Computed values

hcp Mg (P63/mmc), at 1 GPa / LDA / mean magnitude of the group velocity on the Fermi surface 10.73 10⁵ m/s
RuOs3Al4 (Im-3m) / PET-OMAD-S (machine-learned potential) / bulk modulus B 228 GPa
rock-salt HfN (Fm-3m) / PBEsol / electron-phonon coupling constant λ 0.724 / average distance an electron travels between collisions at 300 K 6.032 nm
trigonal Zr2TaC2N (P3m1), in the HfZr2C2N lattice / PBEsol / density of states within about 0.2 eV of the Fermi energy 0.309 states/eV per atom / intraband plasma frequency ω_p (isotropic average) 5.131 eV / free-carrier plasma energy in the ab plane 5.380 eV / unscreened plasma frequency along c 4.593 eV / orientation-averaged ρλ product 12.01 10⁻¹⁶ Ω m² / in-plane ρλ product 10.96 10⁻¹⁶ Ω m²
trigonal AlGaN2 (P3m1) / PBEsol / harmonic average of the effective mass of holes over crystal directions 0.677 m₀
Ba2N (R-3m), at 2 GPa / PBEsol / in-plane ρλ product 19.22 10⁻¹⁶ Ω m² / ρ × λ parallel to the c axis 49.02 10⁻¹⁶ Ω m²
half-Heusler MgLiN / SCAN / atomic volume 10.1 Å^3/atom
cubic SnNi2Ti (Fm-3m), under an applied pressure of 8 GPa / LDA / atomic volume 12.8 Å^3/atom [experiment: SnNi2Ti (Fm-3m) at ambient pressure: volume = 14.11 Å³/atom (diffraction)]
orthorhombic AlGa2N3 (Imm2) / r2SCAN+D4 / CBM effective mass 0.23 m₀
Cu4IBr3 (P-43m) / PET-OMAD-S (machine-learned potential) / speed of sound (shear waves, polycrystal) 1.502 km/s / elastic Debye temperature θ_D 177.8 K
fluorite-type BaF2 / LDA / harmonic average of the effective mass of holes over crystal directions 3.485 m₀
face-centered cubic Ti, +1.6% (111) biaxial strain / r2SCAN / in-plane ρλ product 6.027 10⁻¹⁶ Ω m² / ρ × λ parallel to the c axis 6.460 10⁻¹⁶ Ω m² / strain-induced change in total energy 6.188 meV per atom / avg. in-plane stress (+ = tension) 3.416 GPa